LaFeTeO6 (P-31c); r²SCAN+U; largest atomic moment 4.02 μB; magnetisation 0.00 T; lead of parallel spins over the best other order -3 meV per magnetic atom
PbNiCe (Pnma, No. 62); r²SCAN; largest atomic moment 0.92 μB; magnetisation 0.00 T; size of the spin polarisation at Fermi level 0.00 %; lead of parallel spins over the best other order -4 meV per magnetic atom
Ba4Mo3O10 (I4/mmm); HSE06 (remark: the magnetic order is undecided); largest atomic moment 0.96 μB; magnetisation 0.00 T; lead of parallel spins over the best other order -243 meV per magnetic atom
W7Sr24SbO48 (P-1, No. 2); r²SCANh (remark: the magnetic order is undecided); largest atomic moment 0.24 μB; magnetisation 0.01 T
VS2H (P21/m, No. 11); r²SCAN (remark: the magnetic order is undecided); largest atomic moment 1.71 μB; magnetisation 0.00 T; lead of parallel spins over the best other order -1 meV per magnetic atom
spinel cobalt orthogermanate; HSE06 (remark: the magnetic order is undecided); largest atomic moment 2.63 μB; magnetisation 0.97 T; lead of parallel spins over the best other order 3 meV per magnetic atom; vs experimental value: ordered moment = 3 μB (for Co, roughly)
InNi3 (P63/mmc, No. 194); r²SCAN+rVV10; largest atomic moment 0.42 μB; magnetisation 0.00 T; size of the spin polarisation at Fermi level 0.00 %; lead of parallel spins over the best other order -4 meV per magnetic atom
GdNiO2 (P21/m); r²SCAN (remark: the magnetic order is undecided); largest atomic moment 6.85 μB; magnetisation 1.12 T; lead of parallel spins over the best other order -8 meV per magnetic atom
Ni3Pt4Ga (I4/mmm); r²SCAN; largest atomic moment 0.97 μB; magnetisation 0.37 T; size of the spin polarisation at Fermi level 57 %; lead of parallel spins over the best other order 9 meV per magnetic atom
ZnMnSn2O6 (R3); r²SCAN; largest atomic moment 4.15 μB; magnetisation 0.00 T; lead of parallel spins over the best other order -2 meV per magnetic atom
thiospinel magnesium thiochromite; r²SCAN+rVV10; largest atomic moment 2.79 μB; magnetisation 0.54 T; lead of parallel spins over the best other order 9 meV per magnetic atom
rock-salt europium monoxide; r²SCAN+rVV10; largest atomic moment 6.63 μB; magnetisation 2.57 T; size of the spin polarisation at Fermi level 83 %; lead of parallel spins over the best other order 42 meV per magnetic atom; vs experimental value: ordered moment = 6.9 μB (rock salt, for Eu), saturation magnetisation = 2.413 T (0 K)
WScO4 (P-1, No. 2); r²SCAN+U (remark: the magnetic order is undecided); largest atomic moment 0.40 μB; magnetisation 0.17 T; lead of parallel spins over the best other order 0.0 meV per magnetic atom
CdCu8Sr15O24 (C2, No. 5); r²SCAN+U; largest atomic moment 0.54 μB; magnetisation 0.00 T; lead of parallel spins over the best other order -181 meV per magnetic atom
Pt2Ni3 (Cmmm, No. 65); r²SCAN; largest atomic moment 0.98 μB; magnetisation 0.63 T; size of the spin polarisation at Fermi level 67 %; lead of parallel spins over the best other order 32 meV per magnetic atom
CuCr2Se4 (Fd-3m); r²SCAN; largest atomic moment 2.86 μB; magnetisation 0.44 T; size of the spin polarisation at Fermi level 52 %; lead of parallel spins over the best other order 38 meV per magnetic atom; vs experimental value: ordered moment = 2.81 μB (for Cr, neutron diffraction), saturation moment per atom = 0.706 μB (normal spinel)
Sn16Cu47Cr (Cm, No. 8); r²SCAN; largest atomic moment 3.46 μB; magnetisation 0.05 T; size of the spin polarisation at Fermi level 4 %; lead of parallel spins over the best other order 11 meV per magnetic atom
MoInO4 (P2/c, No. 13); r²SCAN+rVV10; largest atomic moment 0.46 μB; magnetisation 0.00 T; lead of parallel spins over the best other order -20 meV per magnetic atom
MoGe63 (P-43m, No. 215); r²SCAN; largest atomic moment 1.38 μB; magnetisation 0.00 T; lead of parallel spins over the best other order -4 meV per magnetic atom
HgFe2O4 (Fd-3m); r²SCAN+U+rVV10; largest atomic moment 4.00 μB; magnetisation 0.00 T; lead of parallel spins over the best other order -31 meV per magnetic atom
NiCu3O6 (Cmmm, No. 65); r²SCAN (remark: the magnetic order is undecided); largest atomic moment 0.95 μB; magnetisation 0.26 T; size of the spin polarisation at Fermi level 7 %; lead of parallel spins over the best other order -2 meV per magnetic atom
ZrMg (P4/mmm, No. 123); r²SCAN; largest atomic moment 0.49 μB; magnetisation 0.00 T; size of the spin polarisation at Fermi level 0.00 %; lead of parallel spins over the best other order -9 meV per magnetic atom
OsSn11Ba4O16 (P1, No. 1); HSEsol (remark: the magnetic order is undecided); largest atomic moment 0.95 μB; magnetisation 0.04 T
Mn3Ca2O8 (C2/m, No. 12); r²SCAN+U+rVV10 (remark: the magnetic order is undecided); largest atomic moment 2.63 μB; magnetisation 0.71 T; lead of parallel spins over the best other order 0.0 meV per magnetic atom; vs experimental value: ordered moment = 2 μB (for Mn, 4 K, neutron powder diffraction)
Eu4LiB3N6 (Im-3m, No. 229); r²SCAN; largest atomic moment 6.72 μB; magnetisation 1.66 T; size of the spin polarisation at Fermi level 100 %; lead of parallel spins over the best other order 22 meV per magnetic atom
NiLi3Sb4O12 (P1, No. 1); r²SCAN (remark: the magnetic order is undecided); largest atomic moment 1.62 μB; magnetisation 0.00 T; size of the spin polarisation at Fermi level 0.00 %; lead of parallel spins over the best other order 0.0 meV per magnetic atom
Ni4EuAs2 (P42/mnm, No. 136); r²SCAN+rVV10; largest atomic moment 6.60 μB; magnetisation 0.00 T; size of the spin polarisation at Fermi level 0.00 %; lead of parallel spins over the best other order -16 meV per magnetic atom
Ca6MnO8 (Fm-3m); r²SCAN; largest atomic moment 2.63 μB; magnetisation 0.00 T; lead of parallel spins over the best other order -1 meV per magnetic atom
MgCo16Ge7O32 (Cm); HSE06 (remark: the magnetic order is undecided); largest atomic moment 2.99 μB; magnetisation 1.01 T; lead of parallel spins over the best other order 1 meV per magnetic atom
Hg8Cd7IrTe8Se8 (P1); r²SCAN+rVV10; largest atomic moment 0.49 μB; magnetisation 0.01 T
V2Ti2O7 (C2/m, No. 12); r²SCAN+U; largest atomic moment 1.53 μB; magnetisation 0.00 T; lead of parallel spins over the best other order -3 meV per magnetic atom
Sc7Si2Te2 (Imm2, No. 44); r²SCAN+rVV10 (remark: the magnetic order is undecided); largest atomic moment 0.38 μB; magnetisation 0.00 T; size of the spin polarisation at Fermi level 0.00 %; lead of parallel spins over the best other order -1 meV per magnetic atom